Calculated properties

ordered Sr0.25Ca0.75Ge (space group Cm), +1% axial strain in the [100] direction; HSE12s; average volume per atom 26.1 Å³/atom
LaNO2Ti (space group I212121); AM05; average volume per atom 12.1 Å³/atom
CdK2S4Sn (space group I-4); SCAN+rVV10; average volume per atom 27.9 Å³/atom
IrPt7 (space group Fm-3m); GFN1-xTB (tight binding); average volume per atom 17.1 Å³/atom
GeOSn (space group P3m1); r2SCAN+rVV10; average volume per atom 17.7 Å³/atom
AlGaS6Zn3 (space group R3m); MACE-MPA-0 (machine-learned potential); average volume per atom 20.1 Å³/atom
Cd2O4Sn (space group Pbam), +0.75% axial strain in the [001] direction; PET-MAD-S 1.6+D3(BJ) (machine-learned potential); average volume per atom 12.6 Å³/atom; vs experiment: unstrained Cd2O4Sn (Pbam): volume 12.51 Å³/atom (diffraction)
Eu4SSe2Te (space group Cmmm); r²SCAN; average volume per atom 29.3 Å³/atom
ordered SnS1.5Te0.5 (space group Pmn21); rev-vdW-DF2; average volume per atom 26.4 Å³/atom
Cd4S5Te2Zn3 (space group R3m); Stillinger-Weber (force field); average volume per atom 24.7 Å³/atom
CaPdSiN (space group P4/nmm); HSE; average volume per atom 15.7 Å³/atom
BaMg2AgIn (space group I4mm); vdW-DF; average volume per atom 30.1 Å³/atom